compound, symmetry, case, method, remark, calculated band gap [eV], measured
LaFe2Si3 (lanthanum iron silicide), "Cmcm, no. 63", -, r2SCAN meta-GGA, -, 0.00, -
TlCaCl3 (thallium calcium chloride), "Pnma, no. 62", -, HSE06 hybrid DFT, -, 5.37, -
DyRuB4 (dysprosium ruthenium boride), "Cmmm, no. 65", -, DFT (PBE), 4f levels left out, 0.00, -
TlCuZrSe3 (thallium copper zirconium selenide), "Cmcm, no. 63", -, HSE06 hybrid DFT, -, 1.08, -
Ni2Zn2B (nickel zinc boride), "C2/m, no. 12", -, r2SCAN meta-GGA, -, 0.00, -
Li2TiO3 (lithium metatitanate), "Fddd, no. 70", -, GW (G₀W₀@r²SCAN), -, 5.21, -
TlI (thallium iodide), "P6_3/mmc, no. 194", -, HSE06 hybrid DFT, -, 3.43, TlI (Cmcm): band gap 2.8 eV
LaPtSb (lanthanum platinum antimonide), "F-43m, no. 216", -, r2SCAN meta-GGA, -, 0.30, -
VSe, P63/mmc, no spin, r²SCAN+rVV10, -, 0.00, -
Cs2BiIO6, Fm-3m, -, HSE06 hybrid DFT, -, 2.31, -
Rb2NaScSb2 (rubidium sodium scandium antimonide), "P-4m2, no. 115", -, r2SCAN meta-GGA, -, 1.40, -
Fe2OCl4, "C2/m, no. 12", -, r²SCAN+U+rVV10, -, 2.50, -
HoScO3 (holmium scandate), "Cm, no. 8", -, HSE06 hybrid DFT, 4f levels left out, 5.29, "HoScO3 (Pnma): optical gap 5.95 eV (extrapolated as a direct gap, at an unstated temperature, by spectroscopic ellipsometry, on a film)"
intermetallic Lu2Re2Al, "Cmmm, no. 65", -, r2SCAN meta-GGA, -, 0.00, -
intermetallic SrCaPb, "Pnma, no. 62", -, HSE06 hybrid DFT, -, 0.64, -
LiZnNiF6 (lithium zinc nickel fluoride), "Cmm2, no. 35", -, r²SCAN+U, -, 0.60, -